First-principles data

[evGW0] monoclinic HgTi₈Sn₁₅O₃₂ in Cm: calculated energy gap = 2.36 eV
[r2SCAN+rVV10] K2Cu2GeSe4 in Ibam: calculated energy gap = 0.95 eV
[DD-RSH-CAM] cubic Sc₃Al₅O₁₂ in Ia-3d: calculated energy gap = 7.70 eV
[DFT (r2SCAN)] hexagonal Ta₂SiC in P6₃/mmc, spin-unpolarized: calculated energy gap = 0.00 eV
[hybrid DFT (HSE06)] orthorhombic zinc orthostannate in Pnma: calculated energy gap = 2.83 eV
[hybrid DFT (HSE06)] tetragonal Ba₄H₆O in P4₂/nmc: calculated energy gap = 3.67 eV
[hybrid DFT (HSE06)] LiSbF6 in R-3: calculated energy gap = 7.70 eV
[DFT (r2SCAN)] Ag5In3 in C2/c: calculated energy gap = 0.00 eV
[hybrid DFT (HSE06)] monoclinic SrFeTeO₆ in C2: calculated energy gap = 2.06 eV
[hybrid DFT (HSE06)] Li8SnO6 in R-3: calculated energy gap = 5.99 eV
[r2SCAN+rVV10] monoclinic Cu₂Ga₂Te₃Se in C2: calculated energy gap = 0.66 eV
[DFT (r2SCAN)] TaTc in Pm-3m: calculated energy gap = 0.00 eV
[hybrid DFT (HSE06)] rhombohedral AgZn₇Ni₈O₁₆ in R-3m: calculated energy gap = 0.00 eV
[DFT (r2SCAN)] AcHf2N3 in P-3m1: calculated energy gap = 0.00 eV
[hybrid DFT (HSE06)] PbW2O8 in P2/c: calculated energy gap = 2.99 eV
[TASK] orthorhombic LuTiTaO₆ in Pna2₁: calculated energy gap = 4.13 eV
[hybrid DFT (HSE06)] orthorhombic BaY₂CoO₅ in Pnma: calculated energy gap = 3.91 eV
[hybrid DFT (HSE06)] monoclinic Sr₇CaMn₄Ge₈O₄S₂₄ in Cm: calculated energy gap = 3.45 eV
[hybrid DFT (HSE06)] monoclinic KMgAsO₄ in Pc: calculated energy gap = 5.66 eV
[r2SCAN+rVV10] monoclinic Bi₃TeSe₆ in P2₁/m: calculated energy gap = 0.00 eV
[r2SCAN+rVV10] tetragonal Y₂CuSb₄ in P4/nmm: calculated energy gap = 0.00 eV
[hybrid DFT (HSE06)] cubic MgZn₇Se₈ in F-43m: calculated energy gap = 2.42 eV
[QSGW] ilmenite-type magnesium metastannate: calculated energy gap = 6.72 eV [lab value: MgSnO3 (phase not stated): optical gap 3.38 eV (film, direct allowed, spray-deposited from 1:1 Mg:Sn solution, annealed at 500 C, Tauc plot)]
[hybrid DFT (HSE06)] fergusonite lanthanum niobate in C2/c: calculated energy gap = 5.33 eV [lab value: band gap 4.35 eV (monoclinic fergusonite, powder, UV-vis diffuse reflectance)]